Calculated properties

| Crystal | Space group | System | Functional | Theoretical energy band gap [eV] | measured |
|---|---|---|---|---|---|
| InAlCu₂S₄ | C2, #5 | - | B3PW91 | 2.4 | - |
| Mg₂Sr₃ | P4/mmm, #123 | (110) face, 11.8 Å thick layer | HISS | 0.0 | - |
| LiInF3 | - | (001) film, about 13 Å thick (on the ordered crystal's own axes), with Ga for the outermost In | HISS+SOC | 0.0 | - |
| Bi₂NiO₆ | P4₂/mnm, #136 | (001) face, 19.5 Å thick layer | PBEsol+DMFT | 0.0 | - |
| AgPt | R3̄m, #166 | - | GGA-PBEsol | 0.0 | - |
| lithium cadmium borate | P1̄, #2 | - | HSE06 | 4.2 | - |
| InSbSe3 | P3m1 | sheet, 1 layer | HSE06+D3 | 1.2 | bulk InSbSe3 (Pnma): band gap = 0.92 eV (optical measurement) |
| marrite (PbAgAsS₃) | - | (001) face, 7.2 Å thick layer | GGA-PBEsol | 1.2 | - |
| Sr2SbBr | I41/amd | (110) surface, 9.2 Å film | GGA-PBEsol | 0.9 | - |
| MoGaO₄F | P4/nmm, #129 | (001) face, 8.0 Å thick layer | HSE06 | 4.7 | - |
| CoMnGe | P6̄2m, #189 | (101̄0) face, 15.8 Å thick layer | HSE06 | 0.0 | - |
| 2H-copper aluminum oxide | P6₃/mmc, #194 | (101̄0) face, 7.4 Å thick layer | HSE06 | 2.8 | - |
| LaMg₈Sb₆ | R3̄, #148 | (112̄0) face, 8.1 Å thick layer | r²SCAN | 0.0 | - |
| Sn₂Au₃Sb | - | (110) film, ~13 Å thick, indexed on the ordered crystal's axes, outermost Sn replaced by In | HISS | 0.0 | - |
| W₃Zr₃N₄ | C2, #5 | (100) face, 15.7 Å thick layer | r²SCAN | 0.0 | - |
| Cu₃Ag₂Pt | R3m, #160 | (112̄0) face, 8.1 Å thick layer | HSE06 | 0.0 | - |
| titanium monoboride | Pnma, #62 | (110) face, 6.8 Å thick layer | r²SCAN | 0.0 | bulk TiB (Pnma): band gap = 0 eV (a metal, no gap) |
| SnIn₆ | R3̄, #148 | - | MGGAC | 0.0 | - |
| In₅Ir₂Ba | Immm, #71 | (100) face, 6.5 Å thick layer | r²SCAN | 0.0 | - |
| tetragonal barium yttrium tantalate | - | - | HSE06 | 5.1 | Ba2YTaO6 (Fm-3m): band gap = 4.6 eV (powder, diffuse reflectance) |
| OsCsNO₃ | Pnma, #62 | (010) face, 3.6 Å thick layer | HISS+SOC | 5.2 | - |
| Cu₃CaSiGe₃O₁₂ | R3̄, #148 | - | B3LYP | 4.0 | - |
| Si₂Se | Cmcm, #63 | sheet, 2 layers thick | HSEsol | 0.5 | - |
| NbTiSi | P6̄2m, #189 | (101̄0) face, 11.7 Å thick layer | r2SCAN+D3(BJ) | 0.0 | - |